Computed values

At the DFT (r2SCAN) level, CsCl-type ZnY shows a V/N of 22.7 Å^3/atom. In experiments on ZnY (Pm-3m), the volume is 22.56 Å³/atom (diffraction).